Calculated properties

| crystal | space group | case | theory | remark | result | experimental value |
|---|---|---|---|---|---|---|
| TaNbS3Se | P3m1 | - | DFT-r2SCAN | doubtful | average DOS within approximately ±0.4 eV of the Fermi level 0.630 states/eV per atom | - |
| L10 PdAu | P4/mmm, no. 123 | - | DFT-PBE | doubtful | average DOS within approximately ±0.4 eV of the Fermi level 0.697 states/eV per atom | - |
| (11-20)-oriented ordered Cd0.5Hg0.5Te surface | R3m, no. 160 | film 9.4 angstroms in thickness | PET-OMAD-S (machine-learned potential) | - | surface energy 0.2 J/m² | - |
| (11-20)-oriented ordered In0.5Ga0.5Sb surface | P3m1, no. 156 | film 6.7 angstroms in thickness | DFT-PBEsol | - | average nearest-neighbor distance ⟨dNN⟩ 2.687 Å; geometric slab thickness excluding atomic radii 5.109 Å; minimum interatomic distance 2.622 Å | - |
| (1 1 0)-oriented IrNi2Au surface | Pmmm, no. 47 | film 4.3 angstroms in thickness | DFT (LDA) | doubtful | E_vac − EF 5.6 eV | - |
| ordered AlSe0.5S0.5 | - | neutral Al vacancy (next to 1 Al and 3 Se) in a sheet, 36 atoms per supercell | DFT-HSE06 | doubtful | VBM depth below vacuum 5.9 eV | - |
| AlBN2 | - | film with its surfaces parallel to the (010) planes, film thickness ~10 Å, plane indexed on the ordered lattice, Ga replacing the outermost Al atoms | DFT-PBE | - | electron affinity (EA) 3.6 eV | - |
| buetschliite (K2CaC2O6) | - | Sr dopant on a K site, 25% Sr-doped | DFT (LDA) | - | M_tot per cell 1.002 μB; highest spin magnetic moment among all atomic sites 0.146 μB | - |
| YAlO3 | R-3c, no. 167 | - | BLYP | - | volume per atom 11 A^3/atom | YAlO3 (P63/mmc): volume = 12.34 Å³/atom (diffraction) |
| Pt6Ag5Au | I4/mmm, no. 139 | - | PET-OMat-S (machine-learned potential) | - | volume per atom 17 A^3/atom | - |
| fcc Ag | - | substitutional Pd, 3.7% Pd-doped | DFT-PBE | doubtful | average DOS within approximately ±0.4 eV of the Fermi level 0.340 states/eV per atom | - |
| Ga2HfMoO8 | Cm, no. 8 | - | WC | doubtful: it includes the strain energy of another functional's geometry | ΔEf -2.2 eV atom⁻¹ | - |
| TiTaNb2C4 | P4mm, no. 99 | - | DFT-PBEsol | - | average DOS within approximately ±0.2 eV of the Fermi level 0.339 states/eV per atom | - |
| (11-20)-oriented PtCu surface | P-6m2, no. 187 | film 8.2 angstroms in thickness | PW91 | - | average DOS within approximately ±0.2 eV of the Fermi level 0.789 states/eV per atom | - |
| ordered Hf0.75Zr0.25N | Pm-3m, no. 221 | neutral Zr-on-Hf antisite defect, 32 atoms per supercell | DFT-PBE | - | mean radial shift ⟨Δr⟩ of the defect's first neighbours (negative if inward) 0.037 Å; maximum host-atom displacement 0.037 Å | - |
| Ga2AsBr | R3m, no. 160 | S dopant on a Br site, -0.5% biaxial strain in the (0001) plane (indexed on the ordered cell), 14.3% S doping | rev-vdW-DF2 | - | lattice parameter along the a axis 4.024 Å; lattice parameter c 23.44 Å; doped-site bond distance d_avg, averaged over the 3 nearest neighbours 2.413 Å; per-atom volume change ΔV/V0 -2.418 % | - |